DFT results

DFT-LDA gives the (11-20) surface plane of Pd2SeTe (P-6m2) (8.1 Å film) a calculated band gap of 0.00 eV.
BLYP gives the (001) surface plane of molybdenum dioxide (Fd-3m) (8.1 Å film) a density of states within about 0.2 eV of the Fermi level of 0.516 states/eV per atom.
DFT (PBE) gives a neutral Al vacancy (site 1 of 8) in Al8P3As5 (Cm) (32-atom cell, from the pure elements) a formation energy of 3.89 eV.
BLYP gives the (110) surface plane of antifluorite magnesium silicide (11.2 Å film) an electron affinity of 3.39 eV.
optB86b-vdW predicts that a nanosheet of carbon (R-3m) (1 layer) has a lowest optical phonon at the zone centre (negative if imaginary) of 862.5 cm⁻¹.
DFT (r2SCAN) predicts that a thin film exposing the (11-20) face of potassium yttrium tetrafluoride (about 8 Å thick (on the ordered crystal's own axes), with Cs for the outermost K) has an ionization potential of 7.75 eV.
HSE06@PBE gives ε-InSe (P-6m2) a calculated band gap of 0.93 eV. Experimentally, it has a band gap of 1.31 eV (4 K, near-band-edge photoluminescence peak).
DFT (r2SCAN) gives titanium on the tantalum site (TiTa) in MoWTa (I4mm) (1 in 9) a substitution energy of 0.06 eV.